Computed values

compound & space group & case & theory & remark & result & observed \\
\hline
CrTaO4 & P2/c & - & r2SCAN+U & - & G-modulus 101 GPa; E 263 GPa & CrTaO4 (alloy, P42/mnm): shear modulus 107 GPa, Young's modulus 268 GPa \\
Ti2NbAl & Cmcm & - & r²SCAN & - & minimum over directions of the phonon-limited resistivity ρ at 300 K (r2SCAN, with SOC correction if any) 59.14 μΩ cm & - \\
Ni7InAs2 & I4/mmm & - & Meep, on r2SCAN+rVV10 & - & dense L/S contrast of the mask 96.4 %; mask-induced best-focus difference between two pitches 5.9 nm & - \\
Cs2Pt3Se4 & Fmmm & - & r2SCAN+rVV10 & - & calculated band-gap energy 1.4 eV & - \\
Ti2ZnIn & P4/mmm & - & r2SCAN, with independent particles & - & film k at 248 nm 2.28; Re(ñ) of the film at 248 nm 2.55 & - \\
ZrGe & Cmcm & - & r²SCAN & - & net magnetization 0.0 μ_B/atom & - \\
Pt3Bi2S2 & I213 & - & r²SCAN & - & volume 22 Å³/atom & volume 21.25 Å³/atom (diffraction) \\
Pr2Au3Sb & Pmm2 & - & r²SCAN & 4f moments left out & net magnetization 0.0 μ_B/atom & - \\
Rb2Se3 & Cmc21 & - & optB86b-vdW & - & E_f -0.9 eV/atom & - \\
Ra3Si6O9N4 & P3 & - & HSE06 & - & calculated direct band gap 5.91 eV; calculated energy gap including spin-orbit interaction 5.65 eV & - \\
Ag2SO3 & P21/c & - & r²SCAN & - & G-modulus 13 GPa; E 36 GPa & - \\
YAu6Si2 & P4/mmm & - & r²SCAN & - & room-temperature resistivity 24 μΩ cm & - \\
LiNbO3-type ZnTiO3 & R3c & - & r2SCAN+U & - & crystal density 5.21 g/cm^3; energy above the lowest-energy combination of other phases 37 meV/atom & ZnTiO3 (R-3): density 5.12 g/cm³ (298 K) \\
KAsO3 & P212121 & (0 0 1) face & r²SCAN & - & ionisation energy 6.8 eV & - \\
filled skutterudite KCo4Sb12 & - & - & GGA-PBEsol & - & bulk modulus B_0 93 GPa & - \\
Ti3O & P-31c & - & GGA-PBEsol & - & phonon-limited electrical resistivity at 300 K in the lowest-resistivity direction 61.95 μΩ cm; ρ_max/ρ_min over crystal directions 4.18; electron-phonon resistivity at 77 K in the Ziman approximation 12.93 μΩ cm; phonon-limited temperature coefficient of resistivity α (300 K) 0.397 % per K; τ_Drude(300 K) 14.1 fs; Drude plasma frequency ω_p from PBEsol 1.66 eV & - \\